Simulation summary

Li3Cl2At (Imm2), +2.4% biaxial strain in the (001) plane
functional: r2SCAN
remark: without LO-TO splitting
highest phonon wavenumber at q = 0 (without LO–TO splitting): 366 cm^-1

ScZn5 (F-43m), with the lattice vectors of ScCu5
functional: HSE06
remark: without LO-TO splitting
highest phonon wavenumber at q = 0 (without LO–TO splitting): 372 cm^-1

HfTa2Zr3N6 (P-6m2)
functional: PBEsol
remark: without LO-TO splitting
highest phonon wavenumber at q = 0 (without LO–TO splitting): 658 cm^-1

Cu3WAs2 (P-4m2)
functional: r2SCAN
remark: without LO-TO splitting
highest phonon wavenumber at q = 0 (without LO–TO splitting): 248 cm^-1

PbSnTe2 (R3m), +1.2% strain applied along the [1-100] axis
functional: CHGNet 0.3.0 (machine-learned potential)
remark: without LO-TO splitting
highest phonon wavenumber at q = 0 (without LO–TO splitting): 96 cm^-1
lab value: unstrained Pb0.5Sn0.5Te (alloy, cubic rocksalt, Fm-3m): highest zone-centre phonon 41.13 cm⁻¹ (300 K, inelastic neutron scattering)

tungsten digermanide (I4/mmm), +2% biaxial strain in (001), no Poisson relaxation
functional: SevenNet-l3i5 (machine-learned potential)
remark: without LO-TO splitting
highest phonon wavenumber at q = 0 (without LO–TO splitting): 248 cm^-1

ScTiCo4 (F-43m)
functional: r2SCAN
remark: without LO-TO splitting
highest phonon wavenumber at q = 0 (without LO–TO splitting): 350 cm^-1

Al2SeSI2 (P-1)
functional: LDA
remark: doubtful: it relaxed to a cell whose proportions differ from the given one's by over 8%; without LO-TO splitting
highest phonon wavenumber at q = 0 (without LO–TO splitting): 446 cm^-1

ZrSc7Sb4 (I-42m)
functional: PET-OMat-S (machine-learned potential)
remark: without LO-TO splitting
highest phonon wavenumber at q = 0 (without LO–TO splitting): 270 cm^-1

ZnMg (R-3m)
functional: r2SCAN
remark: without LO-TO splitting
highest phonon wavenumber at q = 0 (without LO–TO splitting): 256 cm^-1

indium dibromide (C2/m)
functional: LDA
remark: without LO-TO splitting
highest phonon wavenumber at q = 0 (without LO–TO splitting): 243 cm^-1

BaGeAs2O8 (C2/m), (001) biaxial strain, ε = +1%
functional: HSE06
remark: without LO-TO splitting
highest phonon wavenumber at q = 0 (without LO–TO splitting): 955 cm^-1

GaAl2BN4 (I-42m), (001) biaxial strain, ε = -3%
functional: r2SCAN
remark: without LO-TO splitting
highest phonon wavenumber at q = 0 (without LO–TO splitting): 832 cm^-1

Mg2BN2Br (C2/c), under 2 GPa pressure
functional: PBEsol
remark: without LO-TO splitting
highest phonon wavenumber at q = 0 (without LO–TO splitting): 1753 cm^-1

AlGaTe3 (Cc)
functional: PET-OMat-S (machine-learned potential)
remark: without LO-TO splitting
highest phonon wavenumber at q = 0 (without LO–TO splitting): 323 cm^-1

1T-vanadium disulfide, strained +1.12% in shear between [11-20] and [0001]
functional: rVV10
remark: without LO-TO splitting
highest phonon wavenumber at q = 0 (without LO–TO splitting): 397 cm^-1
lab value: unstrained VS2 (P-3m1): highest zone-centre phonon 390 cm⁻¹ (powder, 5 K, far-infrared absorption in a CsI pellet)

Zn4Sn3GeN8 (P1), under 15 GPa pressure
functional: PBEsol
remark: without LO-TO splitting
highest phonon wavenumber at q = 0 (without LO–TO splitting): 759 cm^-1

Li2InGaSe4 (I-4)
functional: MACE-MPA-0 (machine-learned potential)
remark: without LO-TO splitting
highest phonon wavenumber at q = 0 (without LO–TO splitting): 343 cm^-1

Sr2GaAl (R3m)
functional: r²SCAN+D3(BJ)
remark: doubtful: differences from other cells or methods may come from unequal k-meshes, smearings or other settings; without LO-TO splitting
highest phonon wavenumber at q = 0 (without LO–TO splitting): 316 cm^-1

In4P2BiSb (P-4m2)
functional: PBEsol+D3
remark: without LO-TO splitting
highest phonon wavenumber at q = 0 (without LO–TO splitting): 297 cm^-1

AcAgOSe (P4/nmm)
functional: r2SCAN
remark: without LO-TO splitting
highest phonon wavenumber at q = 0 (without LO–TO splitting): 425 cm^-1

Sc2ZrTiCu8 (I4/mmm), on the lattice of Sc2ZrTiAg8
functional: PBEsol
remark: without LO-TO splitting
highest phonon wavenumber at q = 0 (without LO–TO splitting): 186 cm^-1

tin disulfide (P42/nmc)
functional: rev-vdW-DF2
remark: without LO-TO splitting
highest phonon wavenumber at q = 0 (without LO–TO splitting): 368 cm^-1
lab value: SnS2 (P-3m1): highest zone-centre phonon 339 cm⁻¹ (single crystal, room-temperature far-infrared reflectivity)

NiB (Pnma)
functional: SevenNet-0 (machine-learned potential)
remark: without LO-TO splitting
highest phonon wavenumber at q = 0 (without LO–TO splitting): 682 cm^-1

CaP3 (C2/m), on the lattice of BaP3
functional: PBEsol
remark: without LO-TO splitting
highest phonon wavenumber at q = 0 (without LO–TO splitting): 412 cm^-1

NaNbS2 (P63/mmc)
functional: PET-OMAD-S (machine-learned potential)
remark: without LO-TO splitting
highest phonon wavenumber at q = 0 (without LO–TO splitting): 398 cm^-1

InCoF6 (R-3)
functional: r2SCAN
remark: doubtful: the run may have ended in a false, metastable or unconverged electronic or spin state; without LO-TO splitting
highest phonon wavenumber at q = 0 (without LO–TO splitting): 605 cm^-1

AgGeTaO5 (C2/c)
functional: r2SCAN
remark: without LO-TO splitting
highest phonon wavenumber at q = 0 (without LO–TO splitting): 942 cm^-1

hexagonal GeSb4Te7 (P-3m1), +1.6% uniaxial strain along [1-100]
functional: r²SCAN+rVV10
remark: without LO-TO splitting
highest phonon wavenumber at q = 0 (without LO–TO splitting): 172 cm^-1

LiHgBiF6 (P3)
functional: SevenNet-l3i5 (machine-learned potential)
remark: without LO-TO splitting
highest phonon wavenumber at q = 0 (without LO–TO splitting): 420 cm^-1

NiCu3 (Pm-3m)
functional: PBEsol
remark: without LO-TO splitting
highest phonon wavenumber at q = 0 (without LO–TO splitting): 274 cm^-1

Pt4Ta3Nb (I4/mmm)
functional: PBEsol
remark: without LO-TO splitting
highest phonon wavenumber at q = 0 (without LO–TO splitting): 235 cm^-1